Crystal; Space group; Functional; Remark; Result; expt.
CaGeO3; #148; r2SCAN+rVV10; -; volume per atom 11.5 A^3/atom; CaGeO3 (Pnma): volume 10.32 Å³/atom (diffraction)
NaCl-type SbY; -; r2SCAN; -; bulk elastic modulus 64 GPa; bulk modulus 58 GPa (synchrotron powder X-ray diffraction under pressure)
magnesium zirconium arsenide MgZr3As; #221; LDA; -; volume per atom 24.2 A^3/atom; -
Mg2CdZnO4; P-4m2; PBEsol; -; bulk elastic modulus 121 GPa; -
Sr2CaMg3; P4/mmm; OFR2; -; calculated band-gap energy 0.00 eV; -
Au3VSe4; P-43m; PET-MAD-S 1.6 (machine-learned potential); -; ΔEf -0.26 eV/atom; -
1T-S2Ti; -; HSE03; -; calculated band-gap energy 0.44 eV; optical gap 0.7 eV (C6 (CdI2 type), 298 K, near-stoichiometric, slightly Ti-rich)
nickel palladium oxide NiPd3O4; #69; LDA; doubtful: it includes the strain energy of another functional's geometry; ΔEf -0.76 eV/atom; -
molybdenum gallium carbide Mo2GaC; #160; r2SCAN; -; lowest zone-center optical phonon frequency (negative if imaginary) 116.5 cm-1; -
Cs3Na4RbSe2Te2; #107; LDA; -; volume per atom 33.4 A^3/atom; -
WV4C5; P-6m2; MACE-MPA-0 (machine-learned potential); -; volume per atom 9.6 A^3/atom; -
Cu3TaSe3Te; R3m; r2SCAN; -; calculated smallest direct gap 2.071 eV; -